La4Os6O19 (I23): calculated and measured properties

Volume
- calculated, r²SCAN: 12.77 Å³/atom
- calculated, PBEsol: 12.65 Å³/atom
- expt.: 12.78 Å³/atom (diffraction)